Calculated properties

Calculations on a (100)-oriented surface of MnP-type nickel germanide (film 5.3 angstroms in thickness) with DFT-LDA yield an electronic density of states near the Fermi level (within about 0.2 eV) of 0.659 states/eV per atom.

Calculations on Ti₂Mo₂CN (I4̄m2) with PET-OMAD-S (machine-learned potential) yield a bulk modulus of 186 GPa.

Calculations on InGaB₆N₄P₄ (Cm) with DFT (PBEsol) yield a heat of formation of -0.13 eV per atom.

Calculations on a neutral N interstitial (Nᵢ) in hafnium molybdenum nitride HfMoN₂ (P6̄m2) (36-atom simulation cell, with respect to the elemental phases) with revPBE (remark: doubtful: it includes the strain energy of another functional's geometry) yield a defect formation enthalpy ΔH_f of 3.28 eV.

Calculations on a Nb substitutional (Nb_Co) in cobalt (Fm3̄m) (1 out of 27) with DFT (PBE) (remark: doubtful) yield a total magnetization of the cell of 41.72 μB.

Calculations on Cd3SeTe2 (Cm) with r2SCAN meta-GGA yield a mean nearest-neighbour (NN) distance of selenium for a coordination number of 4 of 2.697 angstrom.

Calculations on a neutral vacancy on the N sublattice (V_N) (next to 1 Si) in Sn₃Si₃N₈ (P6̄) (28-atom simulation cell) with mBJ (remark: doubtful: the moment doesn't fit the electron count, so bands are partly filled on this k-mesh) yield a total magnetization of the cell of 0.831 μB and a maximum site-projected spin moment of 0.170 μB.

With DFT (PBEsol), we obtain for CuAu-ordered InAlAs2 (P-4m2) a unit-cell parameter a of 4.155 angstrom and a length of lattice vector c of 5.869 angstrom.

Calculations on SnSi₃O₈ (Immm) with DFT (PBE) yield a unit-cell parameter a of 5.681 angstrom, a b lattice parameter of 6.118 angstrom and a length of lattice vector c of 6.330 angstrom.

With DFT-LDA, we obtain for the (001) surface of rock-salt ZrN (Fm-3m) (20.5 Å film) an electronic density of states near the Fermi level (within about 0.2 eV) of 0.342 states/eV per atom.

Calculations on Hf substituting for Zr in ZrO2 (P42/nmc) (1 in 8) with r2SCAN meta-GGA yield a calculated largest spacing between adjacent energy levels near the Fermi level of 4.621 eV and a calculated HOMO-LUMO gap of 4.621 eV. In the lab, undoped ZrO2 (tetragonal, P42/nmc) shows a band gap of 5.8 eV.

With AM05, we obtain for BaSrHfTiO6 (Pmmm) (remark: doubtful: it includes the strain energy of another functional's geometry) an energy relative to the composition-weighted average of BaSrTi₂O₆ and BaSrHf₂O₆ in their P4/mmm forms of 11.19 meV/atom.

With r2SCAN meta-GGA, we obtain for a (112̄0)-oriented surface of lanthanum yttrium lutetium oxide LaY₂LuO₆ (P3m1) (film 7.4 angstroms in thickness) an IP of 4.38 eV.

Calculations on a neutral vacancy on the Si sublattice (V_Si) (site 2 of 5) in SiSn (Cm) (Sn-rich limit, 30-atom supercell) with revPBE+D3(BJ) yield a defect formation enthalpy ΔH_f of 1.90 eV.

Calculations on vanadium replacing Ti in hafnium titanate (I4̄m2) (1 out of 5) with DFT (PBE) yield a ΔE_sub of 2.64 eV.

With r2SCAN meta-GGA, we obtain for a (010)-oriented surface of magnesium nickel carbide Mg₃NiC₄ (Immm) (film 6.5 angstroms in thickness) an electronic density of states near the Fermi level (within about 0.2 eV) of 0.442 states/eV per atom.

With r2SCAN meta-GGA, we obtain for a neutral vacancy on the C sublattice (V_C) in WMoCSi (P3m1) (36-atom simulation cell) a mean outward displacement of first-shell atoms from the defect site of 0.059 angstrom and a greatest distance moved by any host atom of 0.100 angstrom.

With r2SCAN+D3(BJ), we obtain for BiSbSeTe₂ (P2/m) a calculated minimum direct band gap of 0.370 eV.

Calculations on Mg₃ZnS₃Te (Amm2) with DFT (PBE) yield a bulk modulus of 51 GPa.

With DFT (PBE), we obtain for a neutral vacancy on the N sublattice (V_N) (next to 1 Al and 4 Sc) in scandium aluminum nitride ScAl₂N₃ (P3̄m1) (36-atom simulation cell) a mean outward displacement of first-shell atoms from the defect site of 0.008 angstrom and a greatest distance moved by any host atom of 0.107 angstrom.

Calculations on OsSbSe (P21/c) with DFT (PBEsol) yield a volume per atom of 19.8 Å³/atom.

Calculations on the (010) surface of Bi2Sb2SeTe5 (Cm) (4.3 Å film) with DFT (PBE) yield an electron affinity χ of 3.53 eV.

Calculations on the sodium lithium yttrium selenide NaLiY₂Se₄ (C2/m) with MACE-MPA-0 (machine-learned potential) yield a heat of formation of -1.71 eV per atom.

With revPBE, we obtain for a neutral vacancy on the O sublattice (V_O) (site 2 of 3) in orthorhombic tridymite (silicon dioxide) (C222₁) (36-atom simulation cell) a calculated largest spacing between adjacent energy levels near the Fermi level of 6.116 eV and a calculated HOMO-LUMO gap of 6.116 eV. In the lab, undoped SiO2 (amorphous, fused silica) shows a band gap of 9.0 eV (298 K).

Calculations on the (110) surface of BN (F-43m) (3.8 Å film) with HSE06@PBE yield an electron affinity χ of 5.26 eV. In the lab, BN (cubic, F-43m) shows an electron affinity of -0.3 eV.

With DFT (PBEsol), we obtain for the Hf-Ti compound HfTi (Cm) an electronic density of states near the Fermi level (within about 0.2 eV) of 1.040 states/eV per atom.

Calculations on a (11-20) film of Cd2PCl (about 9 Å thick (on the ordered crystal's own axes), with Sb for the outermost P) with HSE06@PBE yield an IP of 5.43 eV.

With SevenNet-0 (machine-learned potential), we obtain for rock-salt TiC (Fm-3m) a volume per atom of 10.2 Å³/atom. Experiment gives it a volume of 10.13 Å³/atom (diffraction).

With PET-OMat-S (machine-learned potential), we obtain for Zr₃CN₂ (I4/mmm) a bulk modulus of 232 GPa.

With PBE0@PBE, we obtain for a two-dimensional crystal of orthorhombic germanium monoselenide (N = 2 layers) a calculated minimum direct band gap of 2.179 eV. As measured, GeSe (Pnma) has a smallest direct gap of 1.52 eV (nanostructure, 4 layers, diffuse reflectance).

Calculations on a (112̄0)-oriented surface of Cd₅S₃Se₂ (R3m) (film 8.5 angstroms in thickness) with Stillinger-Weber (force field) yield a specific surface energy of 0.85 J/m^2.

With DFT-LDA, we obtain for W3MoN4 (Pmn21) a unit-cell parameter a of 5.685 angstrom, a b lattice parameter of 5.658 angstrom, a length of lattice vector c of 4.902 angstrom, a volumetric mass density of 14.82 g cm⁻³, an average nearest-neighbor distance ⟨d_NN⟩ of 2.150 angstrom and a mean nearest-neighbour (NN) distance of tungsten for a coordination number of 6 of 2.161 angstrom.